DFT results

amorphous oxide with a metal composition of In:Ga:Zn = 1:1:4, O atom (neighbours Ga at 1.83 Å (which has 4 O), Ga at 1.94 Å (5 O), Zn at 1.96 Å (4 O)), pristine, quenched model 2, 1 eV broadening, energies calibrated against the measured ZnO peak
functional: r²SCAN with a full core hole
remark: not checked against measurements; a learned potential made the glass
peak cross-section of the O K-edge absorption (1st of 2 peaks): 1.00 Mb
peak cross-section of the O K-edge absorption (2nd of 2 peaks): 0.93 Mb

nitrogen at a Σ3 (112)[11̄0] symmetrical tilt grain boundary in face-centered cubic copper, interstitial dopant, areal concentration 3.19×10¹⁸ m⁻²
functional: LAK + Landauer transport
remark: the same calculation in r2SCAN missed its lab check on pure metals' clean boundaries; may not be converged
specific resistance added to the clean boundary's: 0.53 fΩ m²
specific resistance: 0.639 fΩ m²
mean electron reflection probability: 41.8 %
Landauer conductance per area: 0.6542 ×10¹⁵ S/m²

gaseous Hf(OSiH2OSiH2OSiH2(cyclo[CHCHCHCHCH]))(CH3O)3
functional: ωB97X-D3(BJ)
dipole moment: 1.98 D

cubic NiAl intermetallic (Pm3̄m), free-standing (100) slab, 1.29 nm thick,, atomic layers: 9, termination: Al on both faces
functional: PBEsol on rescaled r²SCAN geometries
remark: not checked against measurements
excess energy over the bulk crystal (0 K, surplus atoms referred to Al metal): 0.171 eV/atom
excess energy per nominal surface area (0 K, surplus atoms referred to Al metal): 1.51 J/m²

cubic Mo (Im3̄m), pure shear stress on the (001) plane in the [100] direction
functional: r2SCAN
remark: not checked against measurements
engineering shear strain at the peak stress: 24.5 %

an O vacancy in amorphous In-Ga-Zn oxide (In:Ga:Zn = 1:3:6), mean over samples
functional: r²SCAN + transition-state theory
remark: a learned potential made the glass; not checked against measurements
log10 of the defect's diffusivity in cm²/s (at 100 °C, Fermi level at the conduction band minimum, with trapping at charge 0): -21.1
log10 of the defect's diffusivity in cm²/s (at 200 °C, Fermi level at the conduction band minimum, with trapping at charge 0): -17.0
log10 of the defect's diffusivity in cm²/s (at 300 °C, Fermi level at the conduction band minimum, with trapping at charge 0): -14.3
log10 of the defect's diffusivity in cm²/s (at 400 °C, Fermi level at the conduction band minimum, with trapping at charge 0): -12.4

InAs (F-43m) with C on 3.12% of the As sites (5.6×10²⁰ cm⁻³), periodic array of neutral dopants, at the undoped r2SCAN+rVV10 lattice, no spin-orbit coupling
functional: LAK on r²SCAN geometries
remark: not checked against measurements
number of free holes per dopant: 1

the reaction Rh(Me-amd)(CO)2* + O* → Rh(Me-amd)(CO)* + CO2* on Rh(111), Me-amd: N,N'-dimethylacetamidinate
functional: rev-vdW-DF2
remark: this method puts whole depositions too far uphill
reaction energy (each species adsorbed separately): 0.52 eV

rutile SnO2 (P42/mnm)
functional: r2SCAN
lattice constant a: 4.765 Å
lattice constant c: 3.207 Å
expt.: a = 4.736, c = 3.187 Å (diffraction)

gas-phase dissociation ZnH(SiMe3) → ZnH + SiMe3
functional: B2GP-PLYP-D3(BJ)//ωB97X-D3(BJ)
remark: not checked against measurements
bond dissociation energy at 0 K: 2.85 eV

HI* + O* → OH* + I* on the Ni-terminated δ-Ni₂Si(100) surface (b < a < c)
functional: rev-vdW-DF2
remark: this method missed its lab check
activation barrier from the separately adsorbed reactants: 0.04 eV

HF(ads) on Ti₅Si₃(0001) with Si/Ti termination
functional: r²SCAN+rVV10//rev-vdW-DF2
remark: the same calculation in rev-vdW-DF2 missed its lab check on binding energies; run without spin, with rev-vdW-DF2's change with spin added; the program warned about an electronic state
harmonic free energy of adsorption at 10 Pa (200 °C): 0.37 eV
harmonic free energy of adsorption at 10 Pa (300 °C): 0.58 eV
harmonic free energy of adsorption at 10 Pa (400 °C): 0.79 eV